Computed values

With r²SCAN+D3(BJ), we obtain for wurtzite AlN (strained +1.12% in shear between [0001] and [11-20]) a lowest zone-centre optic mode frequency (negative when imaginary) of 249.4 cm⁻¹, an average high-frequency dielectric constant of 4.187 and a n_avg (long-wavelength limit, mean over directions) of 2.046. Experimentally, unstrained AlN (P63mc) has an electronic permittivity of 4.6 and a refractive index of 2.15 (infrared).
With HSE06, we obtain for SrSbNO2 [Ima2] a ΔE_f of -1.31 eV/atom.
Calculations on HfZrO4 [Cmmm] (at 3 GPa) with mTASK yield a theoretical lowest direct band-gap energy E_dir of 5.311 eV.
Calculations on hexagonal delafossite ScCuO2 (under uniaxial strain of -1% in the [0001] direction) with TASK yield a theoretical lowest direct band-gap energy E_dir of 3.027 eV. Measurements on unstrained ScCuO2 (3-layer polytype, R-3m) find an optical gap of 3.88 eV (powder, UV-vis absorption spectra).
Calculations on In2Al2NP3 [Pmm2] (+1.5% uniaxial strain along [010]) with HISS yield a theoretical lowest direct band-gap energy E_dir of 1.255 eV, a strain energy of 2.018 meV per atom and an applied uniaxial stress (σ > 0 for tension) of 2.186 GPa.
Calculations on tetragonal Sc2AuAg3 [P4mm, #99] with PBEsol yield a lowest zone-centre optic mode frequency (negative when imaginary) of 79.05 cm⁻¹.
Calculations on Mg2Si [P4/nmm] with LAK yield a N(E) within ~0.2 eV of E_F of 0.239 states/eV per atom.
Calculations on cubic MgTe [F-43m, #216] (under uniaxial strain of -1.2% in the [110] direction) with LDA yield a volume of 32.1 Å³ per atom. In the lab, unstrained MgTe (P63mc) shows a volume of 32.42 Å³/atom (diffraction).
With LDA, we obtain for TlAlPAs [R3m] (remark: without LO-TO splitting) an ω_max(Γ) of 417 cm⁻¹.
With r2SCAN, we obtain for Mo2CrMn3 [R-3m] (+1% biaxial strain in the (0001) plane) (remark: without LO-TO splitting) an ω_max(Γ) of 333 cm⁻¹.
Calculations on rhombohedral Na2HfSO6 [R-3, #148] with PBEsol yield a bulk modulus B of 175 GPa.
With rev-vdW-DF2, we obtain for rhombohedral Y2Si [R-3m, #166] a N(E) within ~0.2 eV of E_F of 1.149 states/eV per atom and an avg. Fermi velocity v_F of 2.380 10⁵ m/s.
Calculations on wurtzite SiGe [P63mc] with HSE06 yield a theoretical bandgap of 0.97 eV. In experiments on Si0.5Ge0.5 (alloy, amorphous), the optical gap is 1.45 eV (film, hydrogenated a-Si,Ge:H, about 50 at.% Ge, glow discharge, Tauc plot).
With MACE-MPA-0 (machine-learned potential), we obtain for hexagonal Ta3AlB8 [P6/mmm, #191] a volume of 9.1 Å³ per atom.
With PET-OMat-S+D3(BJ) (machine-learned potential), we obtain for AuHS [Aem2] a volume of 17.6 Å³ per atom.
Calculations on monoclinic MgWO4 (strained +1.12% in shear between [100] and [010]) with r2SCAN yield an average nearest-neighbor distance of 1.870 Å, a smallest first-neighbour distance of oxygen of 1.788 Å and a longest O–X distance (X = first-shell neighbor) of 2.156 Å.
Calculations on cubic Zn2Ge [Fm-3m, #225] with PBEsol yield a lowest zone-centre optic mode frequency (negative when imaginary) of 127.9 cm⁻¹.
With r2SCAN, we obtain for monoclinic CoNi3Pd2 [P2/m, #10] a lowest zone-centre optic mode frequency (negative when imaginary) of 76.08 cm⁻¹.
Calculations on rhombohedral Na3CdF6 [R3, #146] with r2SCAN (remark: without LO-TO splitting) yield an ω_max(Γ) of 398 cm⁻¹.
With HSE06, we obtain for rhombohedral MgCN2 [R-3m, #166] (under uniaxial strain of -0.8% in the [11-20] direction) a theoretical lowest direct band-gap energy E_dir of 5.912 eV, a strain energy of 0.319 meV per atom and an applied uniaxial stress (σ > 0 for tension) of -1.058 GPa.
With r2SCAN, we obtain for chalcopyrite AuInS2 (cell parameters taken from AgInS2) (remark: without LO-TO splitting) an ω_max(Γ) of 305 cm⁻¹.
Calculations on rhombohedral FrPtF6 [R-3m, #166] ((0001)-plane biaxial strain: +2%) with r²SCAN-L yield a N(E) within ~0.2 eV of E_F of 1.631 states/eV per atom, a strain energy of 0.059 meV per atom and a half-trace of the in-plane stress tensor (compression negative) of 0.417 GPa.
With PET-MAD-S 1.6+D3(BJ) (machine-learned potential), we obtain for Ge2S3Se [P1] (remark: doubtful: it relaxed to a cell whose proportions differ from the given one's by over 8%) a volume of 27.6 Å³ per atom.
With PBEsol, we obtain for tetragonal YRu2GeAs [I4mm, #107] (remark: doubtful: it relaxed to a cell whose proportions differ from the given one's by over 8%) a N(E) within ~0.4 eV of E_F of 0.419 states/eV per atom and a maximum phonon frequency at Γ (simulation cell) of 303.7 cm⁻¹.